Computed values

We ran r2SCAN+rVV10 on SnNi3 (I4/mmm, No. 139) ((110) in-plane biaxial strain of -2%) and found that its atomic volume is 12.2 Å³/atom. In experiments on unstrained SnNi3 (Fm-3m), the volume is 13.37 Å³/atom (diffraction).
We ran mBEEF on ordered VMo0.5W0.5 (Pmmm, No. 47) and found that its atomic volume is 14.3 Å³/atom.
When Sr2AsI (R-3m, No. 166) is calculated with r2SCAN, the atomic volume is 36.2 Å³/atom.
When Se2S (C2, No. 5) ((010) in-plane biaxial strain of +1%) is calculated with HSE06+D3, the atomic volume is 29.5 Å³/atom.
When Al3B2As5 (R3m) is calculated with LDA, the atomic volume is 18.6 Å³/atom.
When Al2AgZn (P4/mmm, No. 123) is calculated with PET-OMat-S (machine-learned potential), the atomic volume is 16.4 Å³/atom.
When titanium orthosilicate (I-4, No. 82) is calculated with SevenNet-0 (machine-learned potential), the atomic volume is 20.9 Å³/atom.
We ran r2SCAN on bismuth copper oxysulfide (P4/nmm, No. 129) and found that its atomic volume is 16.0 Å³/atom.
When ZnPt3V2 (P4/mmm, No. 123) is calculated with r2SCAN+SOC, the atomic volume is 14.0 Å³/atom.
When Mg2SnZn2O5 (R3m) is calculated with HSE06, the atomic volume is 12.9 Å³/atom.
We ran r2SCAN on TiSc2GeC (P4/mmm, No. 123) and found that its atomic volume is 16.3 Å³/atom.
When Nb2Hf2N3 (I4/mmm, No. 139) is calculated with r2SCAN, the atomic volume is 12.5 Å³/atom.
We ran HSE06 on ordered RhBiSe0.25S0.75 (R3, No. 146) and found that its atomic volume is 19.7 Å³/atom.
When PbYO2Cl (I4mm, No. 107) is calculated with HSE06, the atomic volume is 19.9 Å³/atom.
When NaLiSeO4 (I-4) is calculated with PBEsol, the atomic volume is 15.0 Å³/atom.
We ran HSEsol on SnZnNb4C2 (P-6m2, No. 187) and found that its atomic volume is 14.8 Å³/atom.
We ran PBEsol on beta-strontium carbodiimide (R-3m, No. 166) (under 8 GPa pressure) and found that its atomic volume is 15.2 Å³/atom. As measured, SrCN2 (R-3m) at ambient pressure has a volume of 17.12 Å³/atom (293 K, diffraction).
We ran HSE06 on CuNi7 (Fm-3m, No. 225) and found that its atomic volume is 11.1 Å³/atom.
When Au2AgZn (P4/mmm) is calculated with MACE-MPA-0 (machine-learned potential), the atomic volume is 17.1 Å³/atom.
We ran HSE06+D3 on 3R-tungsten(IV) sulfide and found that its atomic volume is 18.0 Å³/atom. In the lab, it shows a volume of 17.74 Å³/atom (diffraction).
When Ga2CuS4 (I-4, No. 82) is calculated with PBEsol, the atomic volume is 19.5 Å³/atom.
When CGa4Cl6O (R3m) is calculated with r2SCAN+D3(BJ), the atomic volume is 25.2 Å³/atom.
When YNaSeTe (I212121, No. 24) is calculated with SevenNet-0 (machine-learned potential), the atomic volume is 34.2 Å³/atom.
When GaCd2AuTe4 (I-42m, No. 121) is calculated with B3LYP, the atomic volume is 34.5 Å³/atom.
We ran vdW-DF2 on NbWS4 (P2/m) and found that its atomic volume is 20.8 Å³/atom.
When Ga2AlSb3 (I-4m2) (+3.6% uniaxial strain along [100]) is calculated with r2SCAN, the atomic volume is 29.6 Å³/atom.
When AlGaZn3S6 (R3m, No. 160) is calculated with r2SCAN+D3(BJ), the atomic volume is 19.1 Å³/atom.
When ordered Mg0.5Zn0.5S0.25Se0.75 (P3m1, No. 156) is calculated with r2SCAN, the atomic volume is 23.6 Å³/atom.
We ran PBEsol on ordered Ge0.5Si3.5C (R3m, No. 160) ((0001) in-plane biaxial strain of -1%) and found that its atomic volume is 16.0 Å³/atom.
When ordered In0.75Al0.25As0.5Sb0.5 (P3m1, No. 156) (+1% axial strain in the [0001] direction) is calculated with GAM, the atomic volume is 33.1 Å³/atom.
We ran HISS+SOC on AlZn2Ti (P4/mmm, No. 123) and found that its atomic volume is 14.8 Å³/atom.
We ran PBEsol on GaCa2Sr (P4/mmm, No. 123) and found that its atomic volume is 34.2 Å³/atom.